Q: What does PBEsol+D3(BJ) give for orthorhombic lanthanum lutetium oxide ((001) in-plane biaxial strain of +2%)?
A: The theoretical band gap is 4.2 eV.
Measurements on LaLuO3 (Pnma) find an optical gap of 5.6 eV (at an unstated temperature, on a single crystal).

Q: What does HSE06+D3(BJ) give for TiPtSSe3 in Pm (+1.5% biaxial strain in the (100) plane)?
A: The theoretical band gap is 0.2 eV.

Task: estimate the MN15-L result for trigonal titanium tungsten nitride (TiWN) in P31m.
Answer: density of states within about 0.2 eV of the Fermi level 0.365 states/eV per atom

Task: estimate the DFT-LDA result for tetragonal cesium tantalum arsenide (CsTaAs2) in I-42d.
Answer: formation energy -0.2 eV per atom